In experiments on Sb2O3 (Pccn), the volume is 16.56 Å³/atom (diffraction). DFT (r2SCAN) gives Sb₂O₃ (Pccn, No. 56) a volume of 17.1 A^3/atom. DFT (PBEsol) gives ZrTa₆B₄C₅ (R3̄m, No. 166) a volume of 10.4 A^3/atom. DFT (r2SCAN) predicts that LiTaWO₆ (P312, No. 149) has a volume of 12.0 A^3/atom. DFT (r2SCAN) gives ordered Sr₀.₅Ca₀.₅Cu₂S₂ (P3̄m1, No. 164) a volume of 17.8 A^3/atom. hybrid DFT (HSE06) predicts that LaGaTeO₆ (P312, No. 149) has a volume of 13.3 A^3/atom. DFT (r2SCAN) predicts that NaPd2P2 (I4/mmm) has a volume of 16.2 A^3/atom. In the lab, SmRhIn (P-62m) shows a volume of 21.57 Å³/atom (diffraction). DFT (PBE) predicts that SmRhIn (P6̄2m, No. 189) has a volume of 22.2 A^3/atom. DFT (r2SCAN) predicts that CrFeP₂ (P2₁/m, No. 11) has a volume of 12.3 A^3/atom. DFT (r2SCAN) predicts that KTlAl₂O₄ (P2₁, No. 4) has a volume of 14.6 A^3/atom. DFT (r2SCAN) predicts that Mn₅Ge₃N₈ (P222₁, No. 17) has a volume of 11.6 A^3/atom. r2SCAN+D4 gives Ga₂TiI₆ (P2₁/c, No. 14) a volume of 35.4 A^3/atom. DFT (r2SCAN) predicts that La₂Ru₂Rh₃B₄ (Fmmm, No. 69) has a volume of 14.2 A^3/atom. In the lab, NbRh3 (Pm-3m) shows a volume of 14.43 Å³/atom (diffraction). DFT (r2SCAN) predicts that NbRh₃ (Pm3̄m, No. 221) has a volume of 14.5 A^3/atom. DFT (r2SCAN) gives Cs3Mn4Fe2Sb6 (C2/m) a volume of 31.0 A^3/atom. DFT (r2SCAN) predicts that Y2ZnPbBi (R3m) has a volume of 27.3 A^3/atom. r2SCAN+rVV10 gives Be₁₁CAs₆ (R3, No. 146) a volume of 13.1 A^3/atom.